Simulation summary

Measurements on BaTiO3 (R3m) find a volume of 12.84 Å³/atom (diffraction). When rhombohedral BaTiO3 [R3m] is calculated with HSE, the cell volume per atom is 13 A^3/atom.
When Sb4As3 [R-3m] is calculated with r2SCAN+D4, the cell volume per atom is 27 A^3/atom.
When Al3Fe3Mn2 [Immm] is calculated with r²SCAN, the cell volume per atom is 13 A^3/atom.
When Ga2Cu9Y [I41/amd] is calculated with r²SCAN, the cell volume per atom is 14 A^3/atom.
When AuGeTe [Pmn21] is calculated with r²SCAN, the cell volume per atom is 27 A^3/atom.
In the lab, SnAgF6 (P-1) shows a volume of 14.73 Å³/atom (diffraction). We ran r²SCAN on SnAgF6 [P-1] and found that its cell volume per atom is 15 A^3/atom.
When Pd3Rh [I4/mmm] is calculated with r²SCAN, the cell volume per atom is 15 A^3/atom.
We ran HSEsol on Zn2SiTe4 [I-42m] and found that its cell volume per atom is 30 A^3/atom.
We ran r²SCAN on GaAg2NaF6 [P21/c] and found that its cell volume per atom is 13 A^3/atom.
We ran PBE0 on Pt2Dy2O7 pyrochlore and found that its cell volume per atom is 12 A^3/atom.
We ran HSE on Al3BN4 [Cm] and found that its cell volume per atom is 9 A^3/atom.
When CoTiZr [Pnma] is calculated with r²SCAN, the cell volume per atom is 17 A^3/atom.
When CrP2O7 [P21] is calculated with r²SCAN, the cell volume per atom is 12 A^3/atom.
We ran LDA on HgPbSe [Cmme] and found that its cell volume per atom is 26 A^3/atom.
We ran r2SCAN+rVV10 on YSi3 [I4/mmm] and found that its cell volume per atom is 18 A^3/atom.
When Sr4Fe4O11 (Cmmm) is measured, the volume is 12.17 Å³/atom (diffraction). When Sr4Fe4O11 [Cmmm] is calculated with r²SCAN, the cell volume per atom is 12 A^3/atom.
When TiGa2 [I41/amd] is calculated with r²SCAN, the cell volume per atom is 15 A^3/atom.
When Nb2ZrZnO8 [C2/c] is calculated with r²SCAN, the cell volume per atom is 11 A^3/atom.
When BeZnS2 [R3m] is calculated with r²SCAN, the cell volume per atom is 17 A^3/atom.
We ran r2SCAN+rVV10 on La3Sb3N [C2/m] and found that its cell volume per atom is 29 A^3/atom.
When CdTa2N3 [P63/mcm] is calculated with r²SCAN, the cell volume per atom is 11 A^3/atom.
We ran r²SCAN on ScKSe2 [R-3m] and found that its cell volume per atom is 26 A^3/atom.
We ran r²SCAN on orthorhombic scandium(III) molybdate and found that its cell volume per atom is 18 A^3/atom.
When MgFe2Mo2O8Cl2 [C2/m] is calculated with r2SCAN+U, the cell volume per atom is 17 A^3/atom.
We ran rev-vdW-DF2 on Pt2B [Pnnm] and found that its cell volume per atom is 13 A^3/atom.
We ran B3LYP on ordered InAs0.5P0.5 [P-4m2] and found that its cell volume per atom is 28 A^3/atom.
We ran r²SCAN on CuNi4Co2 [I4/mmm] and found that its cell volume per atom is 11 A^3/atom.
We ran r2SCAN+rVV10 on Ag2GeTeS2 [Cc] and found that its cell volume per atom is 24 A^3/atom.
We ran r²SCAN on NbTi2C [C2/m] and found that its cell volume per atom is 14 A^3/atom.
Measurements on Ta5Si3 (I4/mcm) find a volume of 15.76 Å³/atom (diffraction). When alpha-Ta5Si3 [I4/mcm] is calculated with r²SCAN, the cell volume per atom is 16 A^3/atom.
When AlSc2B6 [Pbam] is calculated with r²SCAN, the cell volume per atom is 10 A^3/atom.
We ran r²SCAN on La3As2S [Immm] and found that its cell volume per atom is 28 A^3/atom.